{"formula": "NaCl-type AgI", "xc": "PET-MAD-S 1.6 (machine-learned potential)", "V/N [Å3/atom]": 29.2, "measured": "AgI (P6mm): volume 34.45 Å³/atom (diffraction)"}
{"formula": "NiCoGeSi", "sg": "Pmmm", "case": "at 12 GPa", "xc": "rSCAN", "V/N [Å3/atom]": 10.8}
{"formula": "Sn₄Cu₂AuCo", "sg": "P3m1", "case": "-2% [11-20] uniaxial strain", "xc": "DFT-PBE", "V/N [Å3/atom]": 19.5}
{"formula": "berlinite (AlPO4)", "sg": "P3121", "case": "-0.8% biaxial strain in the (11-20) plane", "xc": "MACE-MPA-0 (machine-learned potential)", "V/N [Å3/atom]": 13.7, "measured": "unstrained AlPO4 (P3121): volume 12.86 Å³/atom (diffraction)"}
{"formula": "GaY₂N₃", "sg": "I4/mmm", "xc": "DFT-PBEsol", "V/N [Å3/atom]": 13.1}
{"formula": "GaIn₅N₆", "sg": "P-4m2", "xc": "DFT-PBEsol", "V/N [Å3/atom]": 14.8}
{"formula": "TiO₂", "sg": "Fd-3m", "xc": "DFT-PBEsol", "V/N [Å3/atom]": 24.2, "measured": "TiO2 (P42/mnm): volume 10.39 Å³/atom (diffraction)"}
{"formula": "TiCd₃", "sg": "Fm-3m", "case": "at 8 GPa", "xc": "PET-MAD-S 1.6 (machine-learned potential)", "V/N [Å3/atom]": 17.9}